DFT results

[r2SCAN+D3(BJ)] 2H-tin disulfide, +1.6% biaxial strain in the (10-10) plane, other dimensions held: strain energy E_s = 3.211 meV/atom, average in-plane stress (σ_xx + σ_yy)/2 (tensile > 0) = 1.334 GPa
[DFT-PBEsol] Ru2PtAg [Pmmm]: ρ_calc = 14.43 g cm⁻³, average nearest-neighbor distance = 2.631 Å, unit-cell parameter a = 2.677 Å, unit-cell parameter b = 3.960 Å, lattice parameter c = 5.482 Å, Pt-site bond length averaged over the 12 nearest neighbours = 2.714 Å
[DFT-PBEsol] PbZn6S6Se [R3m], on the lattice of Zn6HgS6Se: theoretical minimum vertical band gap = 1.132 eV
[DFT-HSE06] sodium hydrogen selenide (NaHSe) [P2_1/m] (remark: without LO-TO splitting): highest optical phonon frequency at Γ = 2365 cm⁻¹
[PET-MAD-S 1.6 (machine-learned potential)] ThCdK2Te4 [P2/m] (remark: without LO-TO splitting): highest optical phonon frequency at Γ = 154 cm⁻¹
[r2SCAN+rVV10] Bi2SrO4 [R-3m]: lowest zone-center optical phonon frequency (negative if imaginary) = 43.32 cm⁻¹
[SevenNet-l3i5 (machine-learned potential)] BaSrLa2Au4Sn4 [C2/m] (remark: doubtful: the cell and its end members may not have kept one structure): mixing enthalpy with respect to P-3m1 BaLaAu2Sn2 and P-3m1 SrLaAu2Sn2 = 0.503 meV/atom
[DFT-PBEsol] Sn3Zr8Ge [P422]: elastic modulus C33 = 215.9 GPa, elastic modulus C44 = 94.85 GPa, Hill-averaged Poisson ratio = 0.239, longitudinal sound speed in the polycrystalline material = 5.324 km s⁻¹, S-wave velocity of the polycrystalline material = 3.120 km s⁻¹, Debye temperature (elastic) = 370.1 K
[DFT (LDA)] SnFeMnNb [F-43m] (remark: without LO-TO splitting): highest optical phonon frequency at Γ = 278 cm⁻¹
[PET-MAD-S 1.6 (machine-learned potential)] AlGa2In2P5 [R3m] (remark: without LO-TO splitting): highest optical phonon frequency at Γ = 447 cm⁻¹
[GW (G0W0 from r2SCAN)] Zn3CdSeTe3 [Amm2]: theoretical bandgap = 1.9 eV
[PET-MAD-S 1.6 (machine-learned potential)] NaYSTe [R3m]: lowest zone-center optical phonon frequency (negative if imaginary) = 84.35 cm⁻¹
[DFT-PBEsol] TiNi5Sb [P4/mmm]: formation energy per atom = -0.3 eV per atom
[v2-sregTM] B2 rhodium aluminide [Pm-3m]: theoretical bandgap = 0.0 eV
[r2SCAN+D3(BJ)-ATM] CdCs2Te2 [Ibam]: direction-averaged optical dielectric constant = 4.309, directionally averaged long-wavelength refractive index = 2.076
[PET-OMat-S (machine-learned potential)] AuMgSb [F-43m]: lowest zone-center optical phonon frequency (negative if imaginary) = 107.6 cm⁻¹
[DFT-r2SCAN] B2PAs [I-42d], -1.5% uniaxial strain along [110]: strain energy E_s = 3.274 meV/atom, uniaxial stress (tension positive) = -5.610 GPa
[PET-OMAD-S (machine-learned potential)] Be2BaN2 [I4/mcm]: Voigt–Reuss–Hill shear modulus = 64.02 GPa, VRH Young's modulus = 158.2 GPa, elastic modulus C11 = 232.2 GPa, elastic modulus C12 = 126.1 GPa, elastic modulus C13 = 30.05 GPa, elastic modulus C33 = 134.3 GPa
[r2SCAN+D3(BJ)-ATM] AgSrSCl [P4/nmm], +1.2% uniaxial strain along [001]: strain energy E_s = 0.434 meV/atom, uniaxial stress (tension positive) = 0.513 GPa
[HISS] Sn2Au3AgPd6 [Cm]: density of states within about 0.4 eV of the Fermi energy = 0.232 states/eV per atom
[LAK] InCa3O [Pm-3m]: volume = 24 Å^3/atom
[PET-OMAD-S+D3(BJ) (machine-learned potential)] SbTeSe [P-1] (remark: doubtful): volume = 26 Å^3/atom
[DFT-HSE06] Mo2HgMgN4 [P-3m1]: theoretical bandgap = 0.0 eV
[AM05] MoMgSrBaO6 [F-43m], at 20 GPa: low-frequency dielectric constant = 20
[OFR2] A15 AuV3: volume = 14 Å^3/atom; vs expt.: AuV3 (Pm-3m): volume 15.57 Å³/atom (diffraction)
[DSH] calcium sulfate (CaSO4) [Cmcm]: theoretical bandgap = 10.2 eV
[AM05] AlHfC2 [P4/mmm]: density of states within about 0.2 eV of the Fermi energy = 0.588 states/eV per atom, average electron speed at the Fermi level = 4.483 10⁵ m/s
[HSE12] Co6Zn3Si2Ge [Cmmm], +1% biaxial strain in the (001) plane: density of states within about 0.4 eV of the Fermi energy = 0.282 states/eV per atom, strain energy E_s = 2.416 meV/atom, average in-plane stress (σ_xx + σ_yy)/2 (tensile > 0) = 3.432 GPa
[mBEEF] Nb3Ti2N5 [P-6m2]: density of states within about 0.2 eV of the Fermi energy = 0.182 states/eV per atom, spin polarisation in the vicinity of the Fermi level = -40.42 %, largest on-site spin moment = 0.761 Bohr magnetons
[DFT-r2SCAN] Sr6Ag3AlSn2 [C2], +2% uniaxial strain along [001]: volume = 34 Å^3/atom
[DFT-PBEsol] In2Ga3AlP6 [Pmm2] (remark: without LO-TO splitting): highest optical phonon frequency at Γ = 436 cm⁻¹
[rVV10] Sn2MgBeP4 [I-42m], on the lattice of BeMgSn2As4 (remark: without LO-TO splitting): highest optical phonon frequency at Γ = 409 cm⁻¹